DFT results

Q: What does hybrid DFT (HSE06) give for Mg6AlGe in P4/mmm?
A: The N(E) within ~0.2 eV of EF is 0.352 states/eV per atom.

Task: estimate the DFT (LDA) result for tetragonal ordered Ba0.5Sr0.5Te in #123 (uniaxial strain ∥ [001]: +1%).
Answer: calculated Eg (direct) 1.553 eV

Task: estimate the DFT (PBEsol) result for rhombohedral SnPb in #166 (uniaxial strain ∥ [1-100]: -2%).
Answer: atomic volume 37.9 Å^3/atom

Q: What does DFT (r2SCAN) give for KNbO3 in Amm2 (remark: without LO-TO splitting)?
A: The highest phonon wavenumber at q = 0 (without LO–TO splitting) is 603 cm-1.
Experimentally, it has a highest zone-centre phonon of 600 cm⁻¹ (orthorhombic perovskite, ceramic, 300 K, Raman).

Q: What does DFT (PBEsol) give for monoclinic ZnHgMg2Cd2S6 in #8?
A: The longitudinal wave speed cL in a polycrystal is 4.447 km/s, the aggregate shear-wave velocity VS is 2.074 km/s and the Debye temperature (elastic) is 244.2 K.

Q: What does SevenNet-l3i5 (machine-learned potential) give for Ba3SrAu2O4Cl2 in Cm?
A: The frequency of the lowest Γ-point optical mode (negative values denote imaginary frequencies) is 36.72 cm-1.

Task: estimate the HISS result for tetragonal ZnCa4O5 in #79 ([001]–[110] shear strain: +5.4%).
Answer: calculated Eg (direct) 5.872 eV, total energy per atom referenced to zero strain 9.361 meV per atom and τ 4.296 GPa

Task: estimate the hybrid DFT (HSE06) result for BP in P42/mnm.
Answer: calculated Eg 1.05 eV
In experiments on BP (F-43m), the band gap is 2.0 eV (300 K).

Task: estimate the PET-MAD-S 1.6 (machine-learned potential) result for trigonal PbCs2F6 in #164.
Answer: Hill shear modulus 11.83 GPa, Young's modulus E in the Hill approximation 29.99 GPa, C11 42.50 GPa, C12 16.84 GPa, C13 14.93 GPa and C33 24.16 GPa

Q: What does DFT (LDA) give for trigonal MnTiTe4 in #164 (under an applied pressure of 2 GPa)?
A: The calculated Eg is 0.00 eV.

Q: What does DFT (r2SCAN) give for stannite HgCu2GeTe4 in #121?
A: The length of lattice vector a is 6.187 angstrom, the c-axis length is 11.98 angstrom, the density ρ is 6.594 g/cc and the average nearest-neighbor distance ⟨dNN⟩ is 2.613 angstrom.
Experiment gives it a = 6.114, c = 11.928 Å (tetragonal) and a density of 6.743 g/cm³ (tetragonal, calculated from X-ray cell).

Q: What does SevenNet-0 (machine-learned potential) give for tetragonal V2AlYO8 in #82?
A: The frequency of the lowest Γ-point optical mode (negative values denote imaginary frequencies) is -180.6 cm-1.

Q: What does MS2 give for trigonal HfLiCsF6 in #149?
A: The calculated Eg (direct) is 7.606 eV.

Task: estimate the r2SCAN-L result for Al4PAs3 in P-4m2.
Answer: heat of formation -0.63 eV per atom

Task: estimate the WC result for monoclinic HfAg4Te3S in #8.
Answer: effective mass of electrons 0.35 m₀

Task: estimate the DFT (PBEsol) result for rhombohedral MoTa4 in #166 (uniaxial strain ∥ [11-20]: +2.25%).
Answer: calculated Eg 0.00 eV

Q: What does HISS give for rhombohedral Rh5Mg in #155 (under an applied pressure of 12 GPa)?
A: The calculated Eg is 0.00 eV.

Task: estimate the PET-OMat-S (machine-learned potential) result for cubic RhSi2 in #225.
Answer: frequency of the lowest Γ-point optical mode (negative values denote imaginary frequencies) 264.7 cm-1

Q: What does rVV10 give for trigonal SnZr2S2Se4 in #156 (uniaxial strain ∥ [11-20]: -2.4%) (remark: without LO-TO splitting)?
A: The highest phonon wavenumber at q = 0 (without LO–TO splitting) is 310 cm-1.

Q: What does rVV10 give for hexagonal ordered W0.5Mo0.5SSe in #187 (remark: without LO-TO splitting)?
A: The highest phonon wavenumber at q = 0 (without LO–TO splitting) is 403 cm-1.

Q: What does DFT (PBEsol) give for Nb2W3Mo4 in P-3m1 (+1% biaxial strain in the (0001) plane)?
A: The N(E) within ~0.2 eV of EF is 0.514 states/eV per atom, the total energy per atom referenced to zero strain is 4.030 meV per atom and the mean in-plane stress σ∥ (positive = tensile) is 3.848 GPa.

Task: estimate the DFT (PBEsol) result for tetragonal ZnSr4S5 in #139.
Answer: heat of formation -1.77 eV per atom

Q: What does optB88-vdW give for monoclinic VTiS3Se in #8?
A: The magnetic moment is 0.17 Bohr magnetons per atom.

Task: estimate the DFT (PBEsol) result for tetragonal HgBaSbH in #129 (in the BaHgAsH lattice).
Answer: average nearest-neighbor distance ⟨dNN⟩ 2.738 angstrom and mean bond length between the Sb site and its 4 nearest neighbours 2.895 angstrom

Q: What does DFT (r2SCAN) give for Zn4HfSn3O12 in P-1?
A: The density ρ is 7.412 g/cc, the average nearest-neighbor distance ⟨dNN⟩ is 2.016 angstrom, the length of lattice vector a is 5.298 angstrom, the b lattice parameter is 5.344 angstrom, the c-axis length is 7.818 angstrom and the Hf–neighbour distance averaged over the 6 closest atoms is 2.085 angstrom.

Q: What does mBEEF give for V2PdN in P63/mmc (on the lattice of Ti2PdN)?
A: The N(E) within ~0.2 eV of EF is 0.715 states/eV per atom.

Task: estimate the DFT (r2SCAN) result for monoclinic InAl5Y6O18 in #8.
Answer: effective mass of electrons 0.58 m₀

Q: What does hybrid DFT (HSE06) give for Ga4NP2As in Pmm2?
A: The heat of formation is -0.32 eV per atom.

Task: estimate the TM result for hcp indium.
Answer: N(E) within ~0.2 eV of EF 0.478 states/eV per atom and avg. Fermi velocity vF 14.07 10⁵ m/s

Q: What does optB86b-vdW give for cubic RhPt3 in #221?
A: The N(E) within ~0.2 eV of EF is 1.859 states/eV per atom.

Q: What does DFT (r2SCAN) give for trigonal GeSiC in #156 (uniaxial strain ∥ [0001]: -2%) (remark: without LO-TO splitting)?
A: The highest phonon wavenumber at q = 0 (without LO–TO splitting) is 765 cm-1.

Task: estimate the r2SCAN+rVV10 result for hexagonal ZnSnS2 in #186.
Answer: calculated Eg (direct) 1.858 eV